First-principles data

We ran G0W0 with spin-orbit coupling on PbAs<sub>2</sub>O<sub>6</sub> (space group P-31m) and found that its computed band-gap energy is 4.51 eV.
We ran HSE06 on vacancy-ordered double perovskite Cs<sub>2</sub>TeBr<sub>6</sub> (space group Fm-3m) and found that its computed band-gap energy is 2.48 eV. Experimentally, Cs2TeBr6 (Fm-3m) has an optical gap of 2.68 eV (powder, UV-visible absorption).
We ran HSE06 on LiAlTe2 (space group I-42d) and found that its computed band-gap energy is 3.09 eV.
We ran HSE06 on AlNa<sub>3</sub>Br<sub>6</sub> (space group R-3) and found that its computed band-gap energy is 4.70 eV.
We ran DD-r²SCANH on Li<sub>2</sub>Si<sub>2</sub>O<sub>5</sub> (space group Ccc2) and found that its computed band-gap energy is 9.69 eV.
When Pb<sub>2</sub>OS (space group C2/c) is calculated with r²SCAN+rVV10, the computed band-gap energy is 0.76 eV.
When K2Mg2(SO4)3 (space group P213) is calculated with HSE06, the computed band-gap energy is 7.73 eV.
We ran r²SCAN+rVV10 on YNa<sub>3</sub>Cl<sub>6</sub> (space group Fddd) and found that its computed band-gap energy is 5.56 eV.
We ran DD-r²SCANH on TiS<sub>2</sub>O<sub>7</sub> (space group P3) and found that its computed band-gap energy is 5.03 eV.
When RaUO4 (space group P-1) is calculated with HSE06, the computed band-gap energy is 3.93 eV.
When YbHCl (space group P4/nmm) is calculated with r²SCAN, the computed band-gap energy is 0.55 eV.
We ran r²SCAN on Zr<sub>2</sub>CSb<sub>2</sub> (space group P-3m1) and found that its computed band-gap energy is 0.00 eV.
We ran DD-r²SCANH with spin-orbit coupling on ThNI (space group P4/nmm) and found that its computed band-gap energy is 4.05 eV.
We ran HSE06 on SnSrSe<sub>2</sub> (space group Pmn2<sub>1</sub>) and found that its computed band-gap energy is 1.04 eV.
We ran r²SCAN on C<sub>11</sub>H<sub>9</sub>O<sub>10</sub> (space group P-3) and found that its computed band-gap energy is 4.54 eV.
When Zn(OH)F (space group Pnma) is calculated with DD-r²SCANH with spin-orbit coupling, the computed band-gap energy is 7.16 eV. Measurements on Zn(OH)F (Pna21) find an optical gap of 3.6 eV (298 K, direct transition assumed in Tauc analysis, UV-Vis Tauc plot).
When NaTaB<sub>2</sub>O<sub>6</sub> (space group R-3) is calculated with HSE06, the computed band-gap energy is 5.69 eV.
We ran HSE06 on Li2Ce4N4S3 (space group I4/mmm) and found that its computed band-gap energy is 2.20 eV.
We ran HSE06 on GaInS<sub>3</sub> (space group P-3m1) and found that its computed band-gap energy is 1.67 eV. When GaInS3 (P61) is measured, the band gap is 2.73 eV (imaging spectroscopic ellipsometry).
We ran r²SCAN on Ga<sub>5</sub>NiLu (space group P4/mmm) and found that its computed band-gap energy is 0.00 eV.
When CuNa<sub>2</sub>KO<sub>2</sub> (space group I4mm) is calculated with HSE06, the computed band-gap energy is 3.34 eV.
When Al<sub>6</sub>ThTb (space group P-6m2) is calculated with r²SCAN (remark: 4f levels left out), the computed band-gap energy is 0.00 eV.
We ran HSE06 on V<sub>2</sub>IrInO<sub>8</sub> (space group C2/m) and found that its computed band-gap energy is 2.54 eV.
When ZnMgO<sub>2</sub> (space group Pmmn) is calculated with HSE06, the computed band-gap energy is 4.26 eV. Measurements on ZnMgO2 (alloy, P63mc) find a band gap of 4.5 eV (film).